Task: estimate the DFT-PBEsol result for BaSrPb₂O₆ (barium strontium lead oxide) (Fm3̄m, #225).
Answer: lowest zone-center optical phonon frequency (negative if imaginary) -189.9 1/cm

Task: estimate the optB88-vdW result for ordered HfS₁.₅Se₀.₅ (P3m1, #156) (at 2 GPa).
Answer: m_h* (harmonic average over directions) 0.330 m_0

Task: estimate the LAK result for intermetallic PtAgCu₂ (C2/m, #12).
Answer: theoretical energy band gap 0.00 eV

Q: What does HSE06+D3(BJ) give for ordered InAs₀.₅Sb₀.₅ (P3m1, #156)?
A: The theoretical energy band gap is 0.00 eV.
In experiments on InAs0.5Sb0.5 (alloy, zinc blende, F-43m), the band gap is 0.11 eV (film, 5 K, magneto-infrared transmission).

Task: estimate the DFT-r2SCAN result for Na₂MnCl₄ (sodium manganese chloride) (Pbam, #55) (spins ferromagnetic).
Answer: maximum spin magnetic moment on a single atom 4.542 Bohr magnetons

Task: estimate the DFT-r2SCAN result for La₂YAl₃O₉ (lanthanum yttrium aluminum oxide) (P4/mmm, #123).
Answer: effective mass of electrons 0.54 m_0

Q: What does DFT-PBEsol give for BiIn₃O₆ (bismuth indium oxide) (R3, #146)?
A: The m_h* (harmonic average over directions) is 2.315 m_0.

Q: What does TPSS give for intermetallic AuIn₂Sn₂ (I4mm, #107)?
A: The electronic density of states near the Fermi level (within about 0.2 eV) is 0.457 states/eV per atom.

Task: estimate the DFT-PBEsol result for GaInO₃ (gallium indium oxide) (R3̄c, #167).
Answer: theoretical energy band gap 1.46 eV
In experiments on GaInO3 (β-Ga2O3 type, C2/m), the band gap is 3.3 eV (approximate).

Q: What does PBE+D3 give for CdTe (cadmium telluride) (on the lattice of HgTe)?
A: The Voigt–Reuss–Hill shear modulus is 12.88 GPa, the VRH Young's modulus is 34.71 GPa, the C44 is 18.16 GPa, the transverse acoustic velocity v_T in polycrystalline form is 1.527 km/s and the θ_D^el is 154.6 K.
Experiment gives unstrained CdTe (F-43m) a shear modulus of 14.2 GPa. Experiment gives unstrained CdTe (cubic, F-43m) a Young's modulus of 36.52 GPa. Experiment gives unstrained CdTe (sphalerite, F-43m) a Debye temperature of 163 K (0 K). Experiment gives unstrained CdTe (zinc blende, F-43m) a C44 of 19.6 GPa. Experiment gives unstrained CdTe (zincblende, F-43m) a transverse speed of sound of 1.7 km/s (300 K).

Task: estimate the BLYP result for beta-Ge₃N₄ (remark: doubtful).
Answer: m_h* (harmonic average over directions) 7.779 m_0

Q: What does DFT-PBEsol give for Co₂ZrSi₂ (cobalt zirconium silicide) (I4/mmm, #139)?
A: The c-axis resistivity–mean free path product is 8.260 10⁻¹⁶ Ω m².